DFT results

With r2SCAN, we obtain for Sc2PN (space group P4/mmm, No. 123) a bulk elastic modulus of 131 GPa.
With PET-OMat-S+D3(BJ) (machine-learned potential), we obtain for Ga5NPAs3 (space group Cm) a bulk elastic modulus of 80 GPa.
Calculations on MnSn4TeSe4 (space group I4/m) with MACE-MPA-0 (machine-learned potential) yield a bulk elastic modulus of 36 GPa.
Calculations on Nb3W2Mo2 (space group R-3m, No. 166) with PBEsol yield a bulk elastic modulus of 252 GPa.
With SevenNet-l3i5 (machine-learned potential), we obtain for MgRh2Ni (space group I-4m2, No. 119) a bulk elastic modulus of 187 GPa.
Calculations on PdNi3 (space group P4/mmm, No. 123) with PBEsol yield a bulk elastic modulus of 217 GPa.
Calculations on Rb3Lu2ScPo6 (space group C2/m, No. 12) with LC-ωPBE yield a bulk elastic modulus of 30 GPa.
Calculations on Nb3V5 (space group Cmmm) with PBEsol yield a bulk elastic modulus of 187 GPa.
With SevenNet-0 (machine-learned potential), we obtain for RhPt2Ge4 (space group C2/m, No. 12) a bulk elastic modulus of 114 GPa.
Calculations on ordered Ta0.25Nb0.75W (space group Pmmm, No. 47) with MACE-MPA-0 (machine-learned potential) yield a bulk elastic modulus of 278 GPa.
Calculations on KGaSe2 (space group C2/c, No. 15) with PBEsol yield a bulk elastic modulus of 17 GPa.
Calculations on Nb2VSi2 (space group P4/mbm, No. 127) with PET-OMat-S (machine-learned potential) yield a bulk elastic modulus of 188 GPa.
With MACE-MPA-0 (machine-learned potential), we obtain for Ti3SnC (space group Pm-3m, No. 221) a bulk elastic modulus of 136 GPa.
Calculations on CsVSe3 (space group C2221) with PBEsol yield a bulk elastic modulus of 21 GPa.
With r2SCAN, we obtain for TiIrCo4 (space group F-43m) (remark: doubtful) a bulk elastic modulus of 226 GPa.
With MACE-MPA-0 (machine-learned potential), we obtain for MgLu2TiO6 (space group R-3, No. 148) a bulk elastic modulus of 126 GPa.
With MACE-MPA-0 (machine-learned potential), we obtain for Sn3Bi6Sb2As (space group C2/m) a bulk elastic modulus of 45 GPa.
Calculations on MoRh2Zn (space group P4/mmm, No. 123) with PET-OMAD-S (machine-learned potential) yield a bulk elastic modulus of 218 GPa.
With SevenNet-l3i5 (machine-learned potential), we obtain for Mo8Cr (space group I4/mmm, No. 139) a bulk elastic modulus of 263 GPa.
With PBEsol, we obtain for NaCl-type mercury polonide a bulk elastic modulus of 55 GPa.
With EAM (force field), we obtain for Fe2Co2Ni (space group I4mm, No. 107) a bulk elastic modulus of 150 GPa.
With PBEsol, we obtain for Fr2PoCl4Br2 (space group I4/mmm) a bulk elastic modulus of 11 GPa.
With r2SCAN, we obtain for Fe6MnCo2 (space group R-3, No. 148) a bulk elastic modulus of 162 GPa.
Calculations on aluminium nitride (space group P42/mnm, No. 136) with PBEsol yield a bulk elastic modulus of 190 GPa. Experiment gives AlN (wurtzite, P63mc) a bulk modulus of 208 GPa (powder, high-pressure XRD).